Measurements on Rb2PdC2 (P-3m1) find an optical gap of 2.77 eV (at the absorption edge's inflection point, at an unstated temperature, by diffuse reflectance, on a powder).
Task: estimate the GW (G₀W₀@LDA) result for Rb₂PdC₂ (P3̄m1, No. 164) (remark: doubtful: the result may have an error that comes from the set-up or the analysis).
Answer: calculated band gap 2.38 eV

Task: estimate the PET-OMat-S (machine-learned potential) result for W2Sn2SeTe7 (P3m1) (remark: doubtful: it includes the strain energy of another functional's geometry).
Answer: formation energy -0.02 eV/atom